Compound	Symmetry	System	measured	Theory	Remark	Result
triclinic TiSi2GeO8	P-1	pressure: 12 GPa	-	rigid-ion Morse (force field)	-	atomic volume 8.8 A^3/atom
orthorhombic B4N3As	Pmm2	-	-	PET-OMAD-S (machine-learned potential)	-	formation energy per atom -0.53 eV/atom
MoSe2	-	sheet	-	PBE0@PBE	-	IP 5.79 eV
orthorhombic TaTi3Si2Ge2	Pmmm	uniaxial [010] strain of +1.5%	-	r2SCAN	-	first-shell Ta bond distance (max.) 2.971 angstrom; average transverse strain -0.298 %
tetragonal ordered Sn0.5Si0.5O2	I41/amd	-	-	PBE	-	m_e* 0.28 m₀
tetragonal HfO2	-	-	HfO2 (P21/c): volume = 11.53 Å³/atom (diffraction)	LDA	-	atomic volume 10.5 A^3/atom
RuNiAl2	P4/mmm	+3.6% uniaxial strain along [001], other dimensions held	-	PBE	doubtful: it includes the strain energy of another functional's geometry	energy relative to the unstrained structure -12.82 meV atom⁻¹
trigonal TiTa	P-3m1	-	-	PBE+D3(BJ)-ATM+SOC	-	calculated band-gap energy 0.00 eV
cubic HfSiO4	F-43m	uniaxial [111] strain of -1.2%	-	HSE06@PBE	-	calculated lowest direct band-gap energy E_dir 6.407 eV
monoclinic ordered Sn0.25Ge0.25Si0.5O2	Pm	(010) biaxial strain, ε = +2%	-	PBE	-	atomic volume 9.8 A^3/atom
Al2TeSe	-	sheet, on the lattice of Ga2TeSe	-	PBEsol	-	calculated lowest direct band-gap energy E_dir 1.823 eV
monoclinic LiAgGeS3	P21	(001) biaxial strain, ε = +2%	-	PBE	-	first-shell Li bond distance (max.) 2.553 angstrom; ε_zz (z normal to the (001) plane) -1.778 %